Calculated properties

Q: What does DFT-PBEsol give for RuAl in P-6m2 (with the lattice vectors of CoAl) (remark: without LO-TO splitting)?
A: The highest zone-center phonon frequency is 504 cm-1.

Task: estimate the SevenNet-l3i5 (machine-learned potential) result for PbSn$_2$Se$_3$ in P-3m1 (-4.5% [0001] uniaxial strain) (remark: without LO-TO splitting).
Answer: highest zone-center phonon frequency 151 cm-1

Q: What does PBE+D3(BJ) give for InGaSeTe in P-3m1 (+1% (0001) biaxial strain)?
A: The lowest optical phonon at the zone centre (negative if imaginary) is 17.92 cm⁻¹.

Q: What does DFT-PBE give for La$_3$Ga in Pm-3m (remark: without LO-TO splitting)?
A: The highest zone-center phonon frequency is 101 cm-1.

Task: estimate the DFT-PBEsol result for Sc$_6$FeSb$_2$ in P-62m (-3% (0001) biaxial strain).
Answer: volume 20.5 Å³/atom
As measured, unstrained Sc6FeSb2 (P-62m) has a volume of 21.81 Å³/atom (diffraction).

Q: What does DFT (LDA) give for SnBi in Fm-3m?
A: The bulk modulus is 58 GPa.

Task: estimate the DFT (r2SCAN) result for B$_3$N$_2$P in P3m1.
Answer: formation energy -0.59 eV/atom

Q: What does DFT-PBE give for Mg$_4$SnN$_4$ in P-43m?
A: The mean electron effective mass is 0.11 m_e.